When CdI2-type SiS2 (space group P-3m1) (+0.5% [11-20] uniaxial strain) is calculated with optB88-vdW, the volume is 18.6 Å³ per atom. Experiment gives unstrained SiS2 (I-42d) a volume of 21.34 Å³/atom (diffraction).

We ran PET-MAD-S 1.6 (machine-learned potential) on orthorhombic Au6AgPd (space group Cmmm) (with the lattice vectors of Au6LiAg) and found that its lowest optical phonon at the zone centre (negative if imaginary) is 54.24 cm⁻¹.

When orthorhombic SrO2 (space group Pna21) (with the lattice vectors of CaO2) is calculated with DFT-PBEsol, the highest zone-centre vibration of the computed cell is 1006 cm⁻¹.

When wurtzite BP (space group P63mc) (uniaxial [0001] strain of +1.6%, laterally clamped) is calculated with DFT-PBEsol, the computed smallest direct gap is 2.770 eV. As measured, BP (F-43m) has a smallest direct gap of 4.25 eV (film, photo- and electroreflectance).

When orthorhombic Ir5Tl (space group Cmmm) is calculated with BLYP, the formation energy is 0.37 eV per atom.

We ran PET-OMat-S (machine-learned potential) on NiZnGa (space group Imma) and found that its bulk modulus is 104 GPa.

We ran PET-OMAD-S (machine-learned potential) on Zn4P2IBr (space group I-4) and found that its bulk modulus is 44 GPa.

We ran GAM on trigonal KIrSe2 (space group P-3m1) and found that its lowest optical phonon at the zone centre (negative if imaginary) is 88.28 cm⁻¹.

We ran MACE-MPA-0 (machine-learned potential) on monoclinic In4As2NP (space group Cm) (uniaxial [001] strain of +3%, laterally clamped) (remark: without LO-TO splitting) and found that its highest zone-center phonon is 416 cm⁻¹.

When trigonal Cd3Mg3S2Se4 (space group P-3m1) is calculated with DFT-HSE06, the electron effective mass is 0.28 electron masses.

When tetragonal PtGaAgZn (space group P4mm) is calculated with PET-MAD-S 1.6 (machine-learned potential), the volume is 15.8 Å³ per atom.

We ran DFT (LDA) on rhombohedral Cd3ZnS2Se2 (space group R3m) and found that its volume is 24.2 Å³ per atom.

When K2ZnGeCl6 (space group R3) is calculated with DD-r2SCANH, the computed band gap is 6.94 eV.

We ran DFT-PBEsol on Cs2Hg3Ti2S8 (space group P-1) (remark: doubtful) and found that its hole mass (harmonic mean over directions) is 2.087 m_e.

We ran DFT (LDA) on orthorhombic Mg3V2O8 (space group Cmce) (biaxial ε∥ = +1%, (001) plane) and found that its computed smallest direct gap is 3.273 eV. As measured, unstrained Mg3V2O8 (Cmce) has an optical gap of 3.85 eV (fundamental absorption boundary, optical absorption).

We ran DFT-HSE06 on MgScPdSn (space group F-43m) and found that its formation energy is -0.70 eV per atom.

When Sn2ZrS3Te3 (space group P3m1) is calculated with rVV10, the density of states within about 0.2 eV of the Fermi level is 0.362 states/eV per atom.

We ran SevenNet-l3i5 (machine-learned potential) on orthorhombic SnGe2C (space group Pmm2) (remark: doubtful: it relaxed to a cell whose proportions differ from the given one's by over 8%) and found that its volume is 19.9 Å³ per atom.

We ran DFT-r2SCAN on tetragonal Sc2AsSe (space group P4/mmm) and found that its resistivity times mean free path, ρλ (in the basal plane) is 15.64 10⁻¹⁶ Ω m² and its resistivity times mean free path, ρλ (along c) is 15.65 10⁻¹⁶ Ω m².

We ran r2SCAN+D3(BJ) on monoclinic Ca3AlGa2Si2NbO14 (space group C2) (remark: doubtful) and found that its electron effective mass is 1.84 electron masses.

We ran DFT-r2SCAN on hexagonal TiMo2GaC2 (space group P63/mmc) (with the lattice vectors of TiMo2AlC2) and found that its resistivity from phonons at 300 K (in the basal plane) is 42.58 μΩ cm, its resistivity from phonons at 300 K (along c) is 129.7 μΩ cm, its electron-phonon coupling constant λ is 0.587 and its electrons' mean free path at 300 K is 3.278 nm.

We ran mTASK on tetragonal BaVNiP2 (space group I-4m2) and found that its density of states within about 0.2 eV of the Fermi level is 0.312 states/eV per atom, its spin polarisation near the Fermi level is 16.29 % and its largest spin moment on one atom is 1.791 μB.

We ran DFT-PBEsol on RbSrCO3F (space group P-6m2) and found that its volume is 16.3 Å³ per atom. In experiments on RbSrCO3F (P-6m2), the volume is 16.65 Å³/atom (293 K, diffraction).

We ran r2SCAN-L on tetragonal ordered Hg0.25Mg0.75O (space group P-4m2) and found that its volume is 13.2 Å³ per atom.

We ran MACE-MPA-0+D3(BJ) (machine-learned potential) on chalcopyrite CdGeAs2 (uniaxial [110] strain of +3%, laterally clamped) and found that its lowest optical phonon at the zone centre (negative if imaginary) is 36.55 cm⁻¹.

When trigonal Mg3Be3Se4Te2 (space group P3m1) is calculated with r2SCANh, the computed band gap is 2.37 eV.

We ran PET-MAD-S 1.6 (machine-learned potential) on hexagonal ZrRhPt (space group P63/mmc) and found that its elastic constant C44 is 35.35 GPa, its Poisson's ratio (Hill average) is 0.365, its longitudinal speed of sound in a polycrystal is 4.351 km/s, its transverse speed of sound in a polycrystal is 2.008 km/s and its elastic Debye temperature is 264.2 K.

When PtS2 (space group P63mc) is calculated with PET-MAD-S 1.6+D3(BJ) (machine-learned potential), the formation energy is -0.54 eV per atom. In the lab, PtS2 (P-3m1) shows a formation enthalpy of -110.1 kJ/mol, or -0.3804 eV/atom (298 K).

When hexagonal Sr2PdAl3 (space group P-6m2) is calculated with DFT-HSE06, the computed band gap is 0.00 eV.

When tetragonal Sr4BiTe2Br (space group I4/mmm) is calculated with PBEsol+D3, the lowest optical phonon at the zone centre (negative if imaginary) is 41.02 cm⁻¹.

We ran optB88-vdW on monoclinic MnFe2Pt3 (space group P2/m) (remark: not the ground state) and found that its computed band gap is 0.00 eV.

When B19 MoRh (shear strain of +3% between the [100] and [001] directions) is calculated with PET-MAD-S 1.6 (machine-learned potential) (remark: without LO-TO splitting), the highest zone-center phonon is 221 cm⁻¹.